DFT results

formula & symmetry & case & method & remark & calculated band gap E$_{g}$ [eV] & experiment \\
\hline
Ag$_{3}$Mn$_{3}$VTe$_{8}$ & R-3m & - & HSE06 & - & 0.00 & - \\
Zn$_{3}$SnSeTe$_{3}$ & R3m & - & HISS & - & 0.00 & - \\
Y$_{2}$ZrIr$_{3}$ & P4/mmm & - & BLYP & - & 0.00 & - \\
Zn2Ga3AlIn2 & Immm & - & HSE06 & - & 0.00 & - \\
AgFe$_{2}$SbTe$_{4}$ & Ama2 & - & PBEsol & not the ground state & 0.00 & - \\
LaB$_{6}$ & P4/mmm & lattice parameters set to PuB$_{6}$ values & HISS & - & 0.00 & - \\
RbMg$_{3}$CdP$_{3}$ & Pmm2 & lattice parameters set to CsMg$_{3}$CdP$_{3}$ values & HSE06 & - & 1.90 & - \\
K2CdSiTe4 & I-42m & - & LDA & - & 1.06 & - \\
Mo2Se3Te & P-1 & P-1 order with 41% unlike pairs & BEEF-vdW & - & 0.00 & Mo2Se3Te (alloy, P63/mmc): optical gap = 1.42 eV (1 layer, photoluminescence peak) \\
LaCoNiGa$_{5}$ & C2/m & - & HSE12 & - & 0.00 & - \\
C8H5NiS5 & P21 & at 1.5 GPa & PBEsol+DMFT & - & 0.00 & - \\
minium (Pb$_{3}$O$_{4}$) & - & under biaxial strain of +2% in the (100) plane & r2SCAN & - & 1.46 & unstrained Pb3O4 (red lead, P42/mbc): band gap = 2.14 eV \\
Na$_{2}$CuPS$_{4}$ & I-42m & - & HSE06 & - & 2.48 & - \\
RuCo$_{2}$NiGe$_{4}$ & Pm & - & PBEsol & - & 0.00 & - \\
GeBi$_{2}$Sb$_{2}$Te$_{7}$ & P-3m1 & uniaxially strained by -2.25% along [11-20] & r2SCAN & - & 0.25 & - \\
Ge$_{4}$SPoTe$_{2}$ & Fmm2 & - & HSE06 & - & 0.45 & - \\
V$_{3}$SnC & Cmcm & - & vdW-DF-C09 & - & 0.00 & - \\
LiAlS$_{2}$ & I-42d & - & PBEsol & - & 3.37 & - \\
Co21Ga2B6 & Fm-3m & at 2 GPa & PBEsol+DMFT & - & 0.00 & - \\
Mo$_{3}$S$_{5}$Se & R3 & - & HSE06 & - & 1.15 & - \\
Zr$_{2}$TaS$_{5}$Te & Cm & - & HSE06+D3(BJ) & - & 0.00 & - \\
LaNiSi & I4$_{1}$md & lattice parameters set to SmNiSi values & HSE06 & - & 0.00 & unstrained LaNiSi (I41md): band gap = 0 eV (a metal, no gap) \\
La$_{2}$Pd$_{2}$Au$_{3}$ & C2/m & - & PBEsol+DMFT & - & 0.00 & - \\
In$_{4}$Co & Ibam & - & HSE12 & - & 0.00 & - \\
In$_{2}$Al$_{5}$P$_{3}$As$_{4}$ & R3m & - & HSE06 & - & 1.50 & - \\
ordered Hf$_{1.5}$Zr$_{0.5}$SiTe & P3m1 & - & MS-B86bl & - & 0.00 & - \\
ordered Zn$_{0.5}$Cd$_{0.5}$S$_{0.25}$Se$_{0.25}$Te$_{0.5}$ & Amm2 & - & HSE06@PBE & - & 1.33 & - \\
ScNi$_{2}$Si$_{3}$ & I4/mmm & uniaxially strained by +1% along [100] & r2SCAN & - & 0.00 & - \\
SbIn$_{3}$Se$_{6}$ & P2$_{1}$/m & lattice parameters set to SbIn$_{3}$S$_{6}$ values & HSE06 & - & 1.58 & - \\
ZrGeO$_{4}$ & Cmmm & - & mBJ & - & 2.88 & - \\
C$_{6}$H$_{2}$Br$_{2}$N$_{2}$O & P2$_{1}$2$_{1}$2$_{1}$ & under 2 GPa & DD-r2SCANH & - & 3.74 & - \\
SrTi$_{3}$O$_{7}$ & P2$_{1}$/m & uniaxially strained by -1% along [100] & r2SCANh & - & 3.70 & - \\